Calculated properties

| crystal | symmetry | case | functional | average volume per atom [Å³/atom] | experiment |
|---|---|---|---|---|---|
| Zr3N2 | R3m | - | r²SCAN+rVV10 | 14.5 | - |
| Rb2MoOBr5 | I4mm | - | DFT (r2SCAN) | 32.1 | - |
| Y2GaSi2 | C2/m | - | AM05 | 19.8 | - |
| LiAg2Ga3O6 | C2/m | - | DFT (PBEsol) | 11.6 | - |
| IrRhZnSn | F-43m | - | AM05 | 14.9 | - |
| TiIrZnAl | F-43m | uniaxial strain ∥ [111]: -2% | MS0 | 14.1 | - |
| GeSi2 | I41/amd | +1% uniaxial strain along [100] | GFN1-xTB (tight binding) | 22.9 | - |
| Ni3Al | Fm-3m | - | hybrid DFT (HSE06) | 11.0 | - |
| HfS2 | Fd-3m | - | DFT (PBEsol) | 22.0 | - |
| InGa2P3 | I-4m2 | (001) biaxial strain, ε = -1.5% | PET-OMat-S (machine-learned potential) | 22.3 | - |
| BaS2 | Immm | - | WC | 29.4 | BaS2 (C2/c): volume = 29.04 Å³/atom (diffraction) |
| CdSe | R3m | - | Stillinger-Weber (force field) | 27.7 | CdSe (P63mc): volume = 28.05 Å³/atom (diffraction) |